Computed values

DFT-PBE gives v_Ga^0 (next to 4 P) in Ga3P2As [I-4m2] (30 atoms/cell) a largest local magnetic moment (spin contribution) of 0.058 μB.
optB88-vdW predicts that Ti2Cl3I2Br [Pm] has a largest local magnetic moment (spin contribution) of 0.000 μB and a ΔE_mix vs. Pm Ti2Cl3I3 and Pm Ti2Cl3Br3 of 4.816 meV/atom.
DFT-PBE predicts that a sheet of MnP2SnS6 has a largest local magnetic moment (spin contribution) of 4.056 μB.
DFT-PBEsol gives v_Fe^0 in Heusler Co2FeGe (32 atoms/cell) a largest local magnetic moment (spin contribution) of 2.828 μB.
DFT (LDA) gives FeCoNi [C2/m] a largest local magnetic moment (spin contribution) of 1.607 μB.
DFT (LDA) predicts that Mo_Nb (site 2 of 2) in Nb2YLaO8 [C2] (1 of 4 replaced) (remark: doubtful) has a largest local magnetic moment (spin contribution) of 0.402 μB.
DFT-PBE gives CoNa5SO2 [P4/mmm] a largest local magnetic moment (spin contribution) of 1.756 μB.
r2SCAN+rVV10 gives a neutral O vacancy (site 1 of 3) in CrO3 [Ama2] (32-atom cell) (remark: doubtful) a largest local magnetic moment (spin contribution) of 0.858 μB.
DFT (LDA) predicts that orthorhombic calcium manganate (remark: not the ground state) has a largest local magnetic moment (spin contribution) of 2.579 μB. Experiment gives it an ordered moment of 2.6 μB (for Mn).
LDA+U predicts that Mn3Na2O7 [P-1] has a largest local magnetic moment (spin contribution) of 2.969 μB.
HSEsol gives v_Mo^0 (next to 3 S and 3 Te) in Mo2S3Te [P3m1] (24 atoms/cell) a largest local magnetic moment (spin contribution) of 0.000 μB.
DFT-PBEsol gives MnSbS3 [R-3] a largest local magnetic moment (spin contribution) of 2.799 μB.
DFT-PBEsol predicts that N_O (site 2 of 2) in SnZnSc2O6 [R3] (8.33% N substitution) (remark: doubtful) has a largest local magnetic moment (spin contribution) of 0.487 μB.
rev-vdW-DF2 gives a sheet of AgCrP2Se6 [C2] (1 layer) a largest local magnetic moment (spin contribution) of 2.859 μB.
PBE+D3(BJ) gives Cl_I in NiBrI [R3m] (1 of 8 replaced) a largest local magnetic moment (spin contribution) of 1.306 μB.
DFT-PBE gives MnEuO2(11-20) surface [R-3m] (3.4 Å thin film) (remark: not the ground state) a largest local magnetic moment (spin contribution) of 6.547 μB.
vdW-DF2 predicts that Mo_i^0 in ReMo2TaS8 [Pmm2] (24 atoms/cell) has a largest local magnetic moment (spin contribution) of 0.000 μB.
DFT-PBE predicts that the (11-20) surface of CdMnTe2 [P3m1] (9.0 Å film) (remark: not the ground state) has a largest local magnetic moment (spin contribution) of 4.710 μB.
DFT (LDA) gives Hf12AsS20Se3 [R3] (remark: doubtful) a largest local magnetic moment (spin contribution) of 0.000 μB.
DFT (LDA) predicts that Pb_Ga (site 2 of 3) in Ga6AsN5 [P31m] (1 of 18 replaced) has a largest local magnetic moment (spin contribution) of 0.117 μB.
DFT-PBE gives FeLiRb2F6(11-20) surface [P-3m1] (9.1 Å thin film) a largest local magnetic moment (spin contribution) of 3.908 μB.
DFT-PBEsol predicts that v_Ti^0 in TiSiN2O [Cc] (40 atoms/cell) has a largest local magnetic moment (spin contribution) of 0.603 μB.
DFT-PBEsol predicts that Ge_P (8-fold site) in Sr3P4 [Cc] (1 of 16 replaced) has a largest local magnetic moment (spin contribution) of 0.122 μB.
DFT-PBEsol predicts that Al11GeH36 [C2/m] (remark: doubtful) has a largest local magnetic moment (spin contribution) of 0.082 μB.